* cubic KCdCl3 in Pm-3m, No. 221: DFT-PBEsol lattice constant a 5.158 Å, density 3.121 g/cm³, mean distance to the nearest neighbour 2.792 Å, mean distance from K to its 12 nearest neighbours 3.647 Å; vs lab value: KCdCl3 (E24, Pnma): density = 3.33 g/cm³
* tetragonal LiOH in P4/nmm, No. 129, two-dimensional structure, 1-layer slab: rev-vdW-DF2 ionization energy 5.3 eV
* CdZnSnO4 in Pmma, Sb substituting for Sn, 1 in 4: PET-OMat-S (machine-learned potential) substitution energy 1.0 eV
* tetragonal CdIn2S4 in I-4, No. 82: DFT-r2SCAN volume 26 Å³/atom; vs lab value: CdIn2S4 (Fd-3m): volume = 22.48 Å³/atom (diffraction)
* hexagonal Li2AgP in P6_3/mmc, No. 194, (0001) surface, 15.3 Å thick film: DFT-PBEsol calculated band gap 0.0 eV
* KNO3-III, (11-20) surface, 11.0 Å thick film: PBE+D3 (remark: doubtful: it includes the strain energy of another functional's geometry) surface energy 0.3 J/m2
* tetragonal ordered Hf0.5Ti0.5O2 in P4/nbm, No. 125: DFT-PBEsol mean electronic relative permittivity 6.073, long-wavelength refractive index (mean over directions) 2.464, birefringence (extraordinary less ordinary index) 0.143; vs lab value: Hf0.5Ti0.5O2 (orthorhombic, Pbcn): refractive index = 2.08 (film, at 550 nm, as deposited, XPS Hf:Ti 0.48:0.52)
* NbCo2Al in P4/mmm, (110) surface, 5.9 Å film: DFT-PBEsol (remark: doubtful: it includes the strain energy of another functional's geometry) surface energy 2.7 J/m2
* tetragonal ordered AlP0.6As0.4 in I-4m2, No. 119, point defect Si_Al (next to 4 As), substituted fraction x = 1/25: DFT (LDA) calculated widest gap near the Fermi level 1.351 eV, calculated gap between filled and empty levels 0.000 eV
* rhombohedral ordered Hg0.5Zn0.5S0.5Se0.5 in R3m, No. 160: Stillinger-Weber (force field) shear modulus (Hill average) 28.27 GPa, Young's modulus (Hill average) 74.82 GPa, elastic constant C11 110.9 GPa, elastic constant C12 51.19 GPa, elastic constant C13 48.56 GPa, elastic constant C33 117.2 GPa
* SnGeSe2 in Pmc21, sheet, 1 layer: rev-vdW-DF2 (remark: doubtful) electron affinity 3.9 eV
* orthorhombic ordered Rb0.5K0.5Ba0.5Sr2.5 in Amm2, No. 38: DFT (LDA) volume 50 Å³/atom
* orthorhombic VNbS4 in Cmmm, No. 65, (010) surface, 8.3 Å thick film: PET-OMat-S (machine-learned potential) surface energy 0.2 J/m2
* rock-salt ScSb in Fm-3m, (110) surface, 10.2 Å film: DFT (LDA) work function 4.5 eV
* CSi7 in P-4m2, neutral C vacancy, 32-atom cell, C-rich: PET-MAD-S 1.6 (machine-learned potential) formation energy 1.0 eV
* Sc2O3 in R-3c, neutral Sc interstitial, 40-atom cell, O-rich: r²SCAN+rVV10 (remark: doubtful: it includes the strain energy of another functional's geometry) formation energy 12.7 eV